- Ta₄Sr₂PbBa₅O₁₈ [P6̄]: SevenNet-0 (machine-learned potential) average volume per atom 16.9 A^3/atom
- W [Im3̄m], ε_[111] = +1%, uniaxial: GGA-PBEsol average volume per atom 15.7 A^3/atom; vs expt.: unstrained W (Im-3m): volume = 15.85 Å³/atom (298 K, diffraction)
- AuPt [P4/nmm], (2,2) superlattice: GGA-PBEsol average volume per atom 16.0 A^3/atom
- Zn₃Hg₂Cd₃S₈ [P3m1], under biaxial strain of -2% in the (0001) plane: r2SCAN meta-GGA average volume per atom 22.7 A^3/atom